First-principles data

Pt_Bi in alpha-BFO (substitution level 1/8) was studied in r2SCAN+rVV10, where its M_tot per cell equals 1 μ_B and its largest atomic spin magnetic moment equals 3.864 μ_B.
Sc₄FeCo₃ (100) [I4/mmm, #139] (d_slab = 4.3 Å) was studied in PBEsol+DMFT, where its largest long-lived d-shell local moment in the paramagnetic state equals 1.548 μ_B, its largest instantaneous d-electron local moment equals 2.174 μ_B and its quasiparticle mass enhancement equals 2.203.
Within rev-vdW-DF2, Ca₄Mg (110) [I4/m, #87] (d_slab = 20.3 Å) (remark: doubtful: it includes the strain energy of another functional's geometry) is found to have a surface energy of 0.58 J/m2.
Ti₆Ta₂Mo [P-3, #147] was studied in r2SCAN+SOC, where its density of electronic states g(E) within roughly 0.4 eV on either side of the Fermi level equals 1.038 states/eV per atom.
A neutral In vacancy in Y5InAl2 [Fmmm] (32-atom cell) was studied in HSE06, where its density of electronic states g(E) within roughly 0.4 eV on either side of the Fermi level equals 0.719 states/eV per atom.
Within r2SCAN, ordered Zr₀.₅Ti₀.₅O₂ [Cm, #8] is found to have a theoretical bandgap energy of 3.31 eV. When Zr0.5Ti0.5O2 (alloy, Pbcn) is measured, the band gap is 3.65 eV (diffuse reflectance at room temperature).
CoNi₃Cu₂ [P-3m1, #164] was studied in EAM (force field), where its Hill-averaged shear modulus G_H equals 74.97 GPa, its isotropic Young's modulus in the Voigt–Reuss–Hill (VRH) scheme equals 193.9 GPa, its C11 equals 282.5 GPa, its C12 equals 106.8 GPa, its C13 equals 81.92 GPa and its C33 equals 299.2 GPa.
Within PBEsol+DMFT, ScNbCo₂ [P4/mmm, #123] is found to have a largest long-lived d-shell local moment in the paramagnetic state of 0.462 μ_B, a largest instantaneous d-electron local moment of 1.749 μ_B and a quasiparticle mass enhancement of 1.662.
S_O in La₂ZnO₂ [I4/mmm, #139] (substitution level 1/10) was studied in PBEsol, where its density of electronic states g(E) within roughly 0.4 eV on either side of the Fermi level equals 0.522 states/eV per atom.
TiMnSb (001) [P4/nmm, #129] (d_slab = 6.0 Å) was studied in PET-OMat-S (machine-learned potential), where its surface energy equals 0.39 J/m2.
Within HSE06, LaIrAl (010) [Pnma, #62] (d_slab = 8.5 Å) is found to have a density of electronic states g(E) within roughly 0.2 eV on either side of the Fermi level of 0.449 states/eV per atom.
Within HSEsol+SOC, a sheet of ZrTe2 [R-3m] (2 layers) (remark: doubtful) is found to have an electron work function of 4.95 eV.
V substituting for Al in AlSb [F-43m] (1 in 16) was studied in r2SCAN+rVV10, where its ΔE_sub equals 1.30 eV.
Within r2SCAN, In₂Al₂BAs₄P [Cm, #8] is found to have an orientationally averaged effective hole mass (harmonic average) of 0.171 m₀ and a mixing energy relative to In₂Al₂BP₅ and In₂Al₂BAs₅ in the Cm structure of 23.55 meV atom⁻¹.
LaScCu₄ [P6/mmm, #191] was studied in PET-OMat-S (machine-learned potential), where its E_form equals -0.23 eV per atom.
Cs₂TlRhCl₆ [Fm-3m, #225] was studied in LDA, where its theoretical largest E_g near the Fermi energy equals 1.309 eV and its theoretical electronic gap between occupied and empty levels equals 1.309 eV.